DFT results

## Ga15WSi8Te8 [C2]
r2SCAN+rVV10 results
atomic volume: 25 Å3/atom

## In3SbS2 [Cmc21]
r2SCAN+rVV10 results
atomic volume: 33 Å3/atom

## Cd2RuTm2 [I4/mmm]
r2SCAN meta-GGA results
atomic volume: 22 Å3/atom

## Ga2Pd8Te [P4/mmm]
r2SCAN meta-GGA results
atomic volume: 16 Å3/atom

## RbAuSnSe3 [C2/m]
r2SCAN+rVV10 results
atomic volume: 32 Å3/atom

## Th5PSe4 [C2/m]
r2SCAN meta-GGA results
atomic volume: 26 Å3/atom

## GdV2O4 [I41/amd]
r2SCAN meta-GGA results
atomic volume: 11 Å3/atom

## Cd2MgSe3 [Cc]
r2SCAN+rVV10 results
atomic volume: 28 Å3/atom

## PbTl12Na4Rb6 [Im-3]
r2SCAN+rVV10 results
atomic volume: 34 Å3/atom

## Sn2Pt2Ba [C2/m]
r2SCAN meta-GGA results
atomic volume: 24 Å3/atom

## shandite-type Ni3Sn2S2 [R-3m]
r2SCAN meta-GGA results
atomic volume: 16 Å3/atom
measured: volume 16.19 Å³/atom (diffraction)

## TiSc2O5 [Cmc21]
r2SCAN+U results
atomic volume: 12 Å3/atom

## AgPN2 [I-42d]
r2SCAN+rVV10 results
atomic volume: 11 Å3/atom

## Y4HfN5 [C2/m]
r2SCAN meta-GGA results
atomic volume: 14 Å3/atom

## BeGdCsTe3 [Cmcm]
r2SCAN meta-GGA results
atomic volume: 36 Å3/atom

## ZrMg31C48 [Cm]
r2SCAN meta-GGA results
atomic volume: 11 Å3/atom